GeO2 [Fm-3m] by PBEsol → ΔHf -1.08 eV per atom; vs experimental value: GeO2 (phase not stated): formation enthalpy -580 kJ/mol (298 K)
Fe5Ge [P4/mmm] by LDA → magnetic moment per atom 1.90 μB per atom
FeCo4Zn2Sn [P4/mmm] by r²SCAN → magnetic moment per atom 0.87 μB per atom
Ti4CoCu8Al3 [P4/mmm], (001) in-plane biaxial strain of +0.8% by r²SCAN → N(E) within ~0.4 eV of EF 0.550 states/eV per atom, spin polarization near the Fermi level 5.64 %, maximum site-projected spin moment 1.807 Bohr magnetons
Mg2Cd2S3Se [R3m] by PBEsol+D3 → orientationally averaged effective hole mass (harmonic average) 0.459 m₀
B3Al4As6Sb [Imm2] by r²SCAN → calculated direct band gap 0.191 eV
Rb2SiF6 [Fm-3m] by r²SCAN (remark: doubtful) → orientationally averaged effective hole mass (harmonic average) 8.787 m₀
chalcopyrite AgGaTe2, (001) in-plane biaxial strain of +1.5% by HSE06 → atomic volume 31.2 Å^3/atom; vs experimental value: unstrained AgGaTe2 (I-42d): volume 29.51 Å³/atom (diffraction)